First-principles data

With PET-OMat-S (machine-learned potential), we obtain for In5Ga2P7 (Imm2) a G_VRH of 35.36 GPa, a VRH-averaged elastic modulus E of 89.09 GPa, a highest Γ-point phonon frequency of the simulation cell of 345.0 cm^-1, a Poisson's ratio (Hill) of 0.260, an empirically predicted hardness H_V of 5.339 GPa and a longitudinal wave velocity of the polycrystalline aggregate of 4.944 km/s. Calculations on In2AlCo5 (I4/mmm) with MACE-MPA-0 (machine-learned potential) yield a G_VRH of 68.20 GPa, a VRH-averaged elastic modulus E of 178.3 GPa, a highest Γ-point phonon frequency of the simulation cell of 292.4 cm^-1, a Poisson's ratio (Hill) of 0.307, a longitudinal wave velocity of the polycrystalline aggregate of 5.355 km/s and a speed of sound (shear waves, polycrystal) of 2.826 km/s. Calculations on W2Se5O (I4/mmm) with PET-OMAD-S (machine-learned potential) yield a G_VRH of 22.36 GPa, a VRH-averaged elastic modulus E of 62.32 GPa, a highest Γ-point phonon frequency of the simulation cell of 671.6 cm^-1 and a Poisson's ratio (Hill) of 0.394. Calculations on AlFeH6 (R-3) with PET-OMat-S (machine-learned potential) yield a G_VRH of 42.12 GPa, a VRH-averaged elastic modulus E of 91.65 GPa, a stiffness matrix element C11 of 73.61 GPa, a stiffness matrix element C12 of 8.03 GPa, a stiffness matrix element C13 of 14.15 GPa and a stiffness matrix element C33 of 126.2 GPa. Calculations on KRb2Sc3Te6 (Cm) with DFT-PBEsol yield a G_VRH of 18.65 GPa, a VRH-averaged elastic modulus E of 46.95 GPa, a highest Γ-point phonon frequency of the simulation cell of 239.0 cm^-1, a mixing energy relative to RbScTe2 and KScTe2 in the R3m structure of 1.803 meV per atom, a Poisson's ratio (Hill) of 0.259 and a longitudinal wave velocity of the polycrystalline aggregate of 3.479 km/s. With hybrid DFT (HSE06), we obtain for Pb2Be2P3Sb (C2) a G_VRH of 43.07 GPa, a VRH-averaged elastic modulus E of 105.8 GPa, a Poisson's ratio (Hill) of 0.229, a longitudinal wave velocity of the polycrystalline aggregate of 4.529 km/s, a speed of sound (shear waves, polycrystal) of 2.686 km/s and a θ_D from the mean sound velocity of 313.7 K. Calculations on SnAu2MgCa (I-4m2) with SevenNet-0 (machine-learned potential) yield a G_VRH of 10.35 GPa, a VRH-averaged elastic modulus E of 29.45 GPa, a stiffness matrix element C11 of 67.92 GPa, a stiffness matrix element C12 of 56.36 GPa, a stiffness matrix element C13 of 57.62 GPa and a stiffness matrix element C33 of 111.0 GPa. Calculations on Al4InN5 (Imm2) with DFT-PBEsol yield a G_VRH of 102.3 GPa, a VRH-averaged elastic modulus E of 259.3 GPa, a Poisson's ratio (Hill) of 0.268, an empirically predicted hardness H_V of 15.44 GPa and a longitudinal wave velocity of the polycrystalline aggregate of 8.669 km/s. With DFT-PBEsol, we obtain for Ni2TiP2 (P-3m1) a G_VRH of 71.42 GPa, a VRH-averaged elastic modulus E of 188.7 GPa, a stiffness matrix element C11 of 272.1 GPa, a stiffness matrix element C12 of 121.2 GPa, a stiffness matrix element C13 of 134.4 GPa and a stiffness matrix element C33 of 254.5 GPa. With Stillinger-Weber (force field), we obtain for Cd4Hg2SeTe5 (P3m1) a G_VRH of 18.78 GPa, a VRH-averaged elastic modulus E of 49.31 GPa, a stiffness matrix element C11 of 70.60 GPa, a stiffness matrix element C12 of 32.59 GPa, a stiffness matrix element C13 of 28.78 GPa and a stiffness matrix element C33 of 73.30 GPa. Calculations on Pt2FeSb (I4/mmm) with SevenNet-l3i5 (machine-learned potential) yield a G_VRH of 29.81 GPa, a VRH-averaged elastic modulus E of 84.42 GPa, a stiffness matrix element C11 of 188.6 GPa, a stiffness matrix element C12 of 140.1 GPa, a stiffness matrix element C13 of 158.3 GPa and a stiffness matrix element C33 of 247.1 GPa. With PET-MAD-S 1.6 (machine-learned potential), we obtain for Ra3SrCa2Se3Te3 (Cm) a G_VRH of 18.15 GPa, a VRH-averaged elastic modulus E of 46.51 GPa, a highest Γ-point phonon frequency of the simulation cell of 173.4 cm^-1, a mixing energy relative to RaSrSeTe and RaCaSeTe in the R3m structure of 1.895 meV per atom, a Poisson's ratio (Hill) of 0.281 and a longitudinal wave velocity of the polycrystalline aggregate of 3.298 km/s. Calculations on TiTaZn4 (P4/mmm) with MACE-MPA-0 (machine-learned potential) yield a G_VRH of 61.84 GPa, a VRH-averaged elastic modulus E of 159.4 GPa, a stiffness matrix element C11 of 191.3 GPa, a stiffness matrix element C12 of 91.02 GPa, a stiffness matrix element C13 of 100.9 GPa and a stiffness matrix element C33 of 166.2 GPa. With PET-MAD-S 1.6 (machine-learned potential), we obtain for Al4AsSbBi2 (P2/m) a G_VRH of 28.02 GPa, a VRH-averaged elastic modulus E of 73.04 GPa, a Poisson's ratio (Hill) of 0.303, a longitudinal wave velocity of the polycrystalline aggregate of 3.933 km/s, a speed of sound (shear waves, polycrystal) of 2.090 km/s and a θ_D from the mean sound velocity of 243.2 K. Calculations on SnBaO3 (Cmcm) with DFT-PBEsol yield a G_VRH of 65.99 GPa, a VRH-averaged elastic modulus E of 169.4 GPa, a Poisson's ratio (Hill) of 0.283, a longitudinal wave velocity of the polycrystalline aggregate of 5.581 km/s and a speed of sound (shear waves, polycrystal) of 3.069 km/s. In experiments on SnBaO3 (Pm-3m), the shear modulus is 99.9 GPa (ceramic, 298 K, 95% dense), the Young's modulus is 244 GPa (powder, ultrasonic pulse-echo) and the longitudinal speed of sound is 6373 m/s (ceramic, 95% dense, ultrasonic pulse-echo). In experiments on SnBaO3 (cubic, Pm-3m), the Poisson's ratio is 0.22 (ceramic, 298 K, about 95% dense, derived from measured E and G) and the transverse speed of sound is 3333 m/s (single crystal, 298 K). With PET-OMat-S (machine-learned potential), we obtain for Sr2Mn4PbGe3 (Amm2) a G_VRH of 25.17 GPa, a VRH-averaged elastic modulus E of 58.37 GPa, a Poisson's ratio (Hill) of 0.160, a longitudinal wave velocity of the polycrystalline aggregate of 3.111 km/s, a speed of sound (shear waves, polycrystal) of 1.980 km/s and a θ_D from the mean sound velocity of 234.1 K. With MACE-MPA-0 (machine-learned potential), we obtain for Ta4As5P3 (P1) a G_VRH of 80.50 GPa, a VRH-averaged elastic modulus E of 205.1 GPa, a highest Γ-point phonon frequency of the simulation cell of 328.2 cm^-1, a mixing energy relative to TaP2 and TaAs2 in the C2/m structure of 9.417 meV per atom, a Poisson's ratio (Hill) of 0.274 and a longitudinal wave velocity of the polycrystalline aggregate of 5.208 km/s. Calculations on KLiPtF6 (P312) with SevenNet-0 (machine-learned potential) yield a G_VRH of 12.12 GPa, a VRH-averaged elastic modulus E of 31.74 GPa, a stiffness matrix element C11 of 47.68 GPa, a stiffness matrix element C12 of 24.52 GPa, a stiffness matrix element C13 of 17.99 GPa and a stiffness matrix element C33 of 37.52 GPa. Calculations on Ca8SnGeP2 (I4/mmm) with MACE-MPA-0 (machine-learned potential) yield a G_VRH of 17.12 GPa, a VRH-averaged elastic modulus E of 44.43 GPa, a highest Γ-point phonon frequency of the simulation cell of 190.9 cm^-1, a mixing energy relative to Ca4GeP and Ca4SnP in the P4/mmm structure of 4.635 meV per atom, a Poisson's ratio (Hill) of 0.298 and a longitudinal wave velocity of the polycrystalline aggregate of 4.733 km/s. With PET-OMAD-S (machine-learned potential), we obtain for ZnCd2BeS4 (R3m) a G_VRH of 24.12 GPa, a VRH-averaged elastic modulus E of 64.68 GPa, a stiffness matrix element C11 of 95.45 GPa, a stiffness matrix element C12 of 47.30 GPa, a stiffness matrix element C13 of 47.47 GPa and a stiffness matrix element C33 of 143.8 GPa. With DFT-PBEsol, we obtain for La3O4At (P4/mmm) a G_VRH of 30.80 GPa, a VRH-averaged elastic modulus E of 78.46 GPa, a stiffness matrix element C11 of 148.6 GPa, a stiffness matrix element C12 of 52.64 GPa and a stiffness matrix element C13 of 26.87 GPa. Calculations on AlAgTi6 (P-6m2) with PET-OMat-S (machine-learned potential) yield a G_VRH of 47.49 GPa, a VRH-averaged elastic modulus E of 123.9 GPa, a stiffness matrix element C11 of 165.8 GPa, a stiffness matrix element C12 of 75.70 GPa, a stiffness matrix element C13 of 71.49 GPa and a stiffness matrix element C33 of 180.9 GPa. With PET-MAD-S 1.6 (machine-learned potential), we obtain for BiBa2Rb2Sb (P-4m2) a G_VRH of 9.77 GPa, a VRH-averaged elastic modulus E of 24.71 GPa, a stiffness matrix element C11 of 29.79 GPa, a stiffness matrix element C12 of 13.82 GPa, a stiffness matrix element C13 of 8.72 GPa and a stiffness matrix element C33 of 34.87 GPa. Calculations on GaYO2S (P4mm) with SevenNet-l3i5+D3(BJ) (machine-learned potential) yield a G_VRH of 49.56 GPa, a VRH-averaged elastic modulus E of 127.5 GPa, a stiffness matrix element C11 of 182.3 GPa, a stiffness matrix element C12 of 91.67 GPa, a stiffness matrix element C13 of 50.45 GPa and a stiffness matrix element C33 of 156.1 GPa. With DFT-PBEsol, we obtain for Pb3Ge2HgTe6 (C2/m) a G_VRH of 21.91 GPa, a VRH-averaged elastic modulus E of 57.23 GPa, a Poisson's ratio (Hill) of 0.306, a longitudinal wave velocity of the polycrystalline aggregate of 3.111 km/s, a speed of sound (shear waves, polycrystal) of 1.646 km/s and a θ_D from the mean sound velocity of 177.0 K. Calculations on ZrSnCl6 (R-3) with DFT-PBEsol yield a G_VRH of 10.49 GPa, a VRH-averaged elastic modulus E of 26.15 GPa, a stiffness matrix element C11 of 29.53 GPa, a stiffness matrix element C12 of 6.22 GPa and a stiffness matrix element C13 of 13.24 GPa. Calculations on wurtzite MgSe with DFT (r2SCAN) yield a G_VRH of 17.61 GPa, a VRH-averaged elastic modulus E of 47.33 GPa, an energy difference ΔE with respect to the zincblende phase of -5.18 meV per atom, a Poisson's ratio (Hill) of 0.344 and a longitudinal wave velocity of the polycrystalline aggregate of 4.752 km/s. With DFT-PBEsol, we obtain for HfBaF6 (R-3m) a G_VRH of 21.47 GPa, a VRH-averaged elastic modulus E of 56.83 GPa, a stiffness matrix element C11 of 92.35 GPa, a stiffness matrix element C12 of 46.69 GPa and a stiffness matrix element C13 of 26.69 GPa. Calculations on CdSn4Te5 (I4/m) with PET-OMat-S (machine-learned potential) yield a G_VRH of 18.65 GPa, a VRH-averaged elastic modulus E of 48.43 GPa, a Poisson's ratio (Hill) of 0.298, a longitudinal wave velocity of the polycrystalline aggregate of 3.200 km/s, a speed of sound (shear waves, polycrystal) of 1.715 km/s and a θ_D from the mean sound velocity of 179.4 K. Calculations on VTiGe (Ima2) with MACE-MPA-0 (machine-learned potential) yield a G_VRH of 79.25 GPa, a VRH-averaged elastic modulus E of 200.7 GPa, a Poisson's ratio (Hill) of 0.266, a longitudinal wave velocity of the polycrystalline aggregate of 6.305 km/s, a speed of sound (shear waves, polycrystal) of 3.558 km/s and a θ_D from the mean sound velocity of 476.1 K. With MACE-MPA-0 (machine-learned potential), we obtain for Ta2Nb3HfC6 (P3m1) a G_VRH of 198.0 GPa, a VRH-averaged elastic modulus E of 497.5 GPa, a stiffness matrix element C11 of 589.2 GPa, a stiffness matrix element C12 of 196.3 GPa, a stiffness matrix element C13 of 228.4 GPa and a stiffness matrix element C33 of 573.8 GPa. Calculations on Nb2VCN2 (I4/mmm) with PET-MAD-S 1.6 (machine-learned potential) yield a G_VRH of 107.7 GPa, a VRH-averaged elastic modulus E of 283.0 GPa, a stiffness matrix element C11 of 423.2 GPa, a stiffness matrix element C12 of 311.9 GPa, a stiffness matrix element C13 of 107.2 GPa and a stiffness matrix element C33 of 417.9 GPa.